r²SCAN run on Cd2Au4Na in #139 finished: magnetization M = 0.0 Bohr magnetons per atom
r²SCAN run on Li4NaN in #166 finished: ΔH_f = -0.3 eV per atom
r²SCAN run on NiGeSe in #31 finished: V/N = 17 A^3/atom
r²SCAN, of the electrons alone, at long wavelengths run on alpha-sodium aluminum dioxide finished: optical index n = 1.669, birefringence = 0.057; vs lab value: NaAlO2 (Pna21): refractive index = 1.566 (at 589 nm)
r²SCAN+rVV10 run on dibarium nitride (Ba2N) in #166 finished: V/N = 35 A^3/atom; vs lab value: volume = 35.03 Å³/atom (293 K, diffraction)
r²SCAN run on tetragonal zirconium(II) hydride finished: r2SCAN resistivity of a square wire of width 8 nm at room temperature = 36.0 μΩ-cm
r²SCAN run on Zr3P2Te in #166 finished: ΔH_f = -1.4 eV per atom
r²SCAN run on Hg5Ca7O6Br12 in #6 finished: ε_∞ (r2SCAN) = 3.73
r²SCAN run on SnPbNi4Sc2 in #123 finished: calculated band gap E_g = 0.0 eV
DD-r²SCANH with spin-orbit coupling run on PtK2P2 in #63 finished: calculated band gap E_g = 1.3 eV
r²SCAN+rVV10 run on Zn2(NH2)F3 in Pnma (remark: without LO-TO splitting) finished: highest optical phonon frequency at Γ = 3515 cm-1
r²SCAN run on BaCs2H4 in #138 finished: ε_∞ (r2SCAN) = 2.93